Experimentally, LiInS2 (Pna21) has a band gap of 3.57 eV (orthorhombic wurtzite-type (beta-NaFeO2 type), single crystal, 300 K, optical absorption edge). DD-RSH-CAM with spin-orbit coupling gives orthorhombic lithium indium disulfide (structure relaxed at the r²SCAN level) a computed energy gap of 4.09 eV.

In experiments on Sn3N4 (Fd-3m), the band gap is 1.6 eV (powder, soft X-ray absorption and emission spectroscopy). HSE06, corrected for spin-orbit coupling predicts that spinel tritin tetranitride has a computed energy gap of 1.77 eV.

Experiment gives GaSb (F-43m) a band gap of 0.8 eV (80 K, optical absorption edge). mBJ predicts that zinc-blende gallium(III) antimonide (geometry: r2SCAN-rVV10) has a computed energy gap of 0.93 eV.

In experiments on CuInSe2 (I-42d), the band gap is 1.01 eV (chalcopyrite, quoted experimental gap-composition relation). r²SCAN0 gives chalcopyrite copper indium selenide a computed energy gap of 1.76 eV.

Experiment gives Ga2O3 (C2/m) a band gap of 4.85 eV (β, approximate). B3LYP predicts that beta-Ga2O3 [C2/m] has a computed energy gap of 4.24 eV.

In experiments on Rh2O3 (R-3c), the optical gap is 1.22 eV (Rh2O3-I, corundum, indirect, weak transition near 830 nm, reflectance). r²SCAN0 gives dirhodium trioxide (Rh2O3) [R-3c] (structure relaxed at the r²SCAN level) a computed energy gap of 3.66 eV.

B3LYP gives Li2SO4·H2O [P21] (structure relaxed at the r²SCAN level) a computed energy gap of 7.96 eV.

r²SCANh predicts that Li2ZnGe [F-43m] has a computed energy gap of 0.62 eV.

Measurements on NaGe3P3 (Pmc21) find a band gap of 2.06 eV (powder, diffuse reflectance). HSE06 with spin-orbit coupling gives NaGe3P3 [Pmc21] (structure relaxed at the r²SCAN level) a computed energy gap of 1.80 eV.

G0W0@PBE predicts that KYTe2O6 [Pnma] (structure relaxed at the r²SCAN level) has a computed energy gap of 5.06 eV.

LAK gives kieserite-type FeSO4·H2O a computed energy gap of 1.49 eV.

Measurements on CaO (Fm-3m) find a band gap of 7.0 eV. HSE06+D3 gives rock-salt burnt lime [Fm-3m] a computed energy gap of 5.31 eV.